{"formula": "Cs₂TlBiF₆ (cesium thallium bismuth fluoride)", "sg": "Fm-3m", "xc": "PET-OMat-S (machine-learned potential)", "cell volume per atom [A^3/atom]": 25, "observed": "volume = 23.01 Å³/atom (diffraction)"}
{"formula": "GeRb₂Se₃", "sg": "C2/m", "case": "+3% biaxial strain parallel to (001), zero out-of-plane strain", "xc": "PBE0@PBE", "calculated band gap Eg [eV]": 3.2}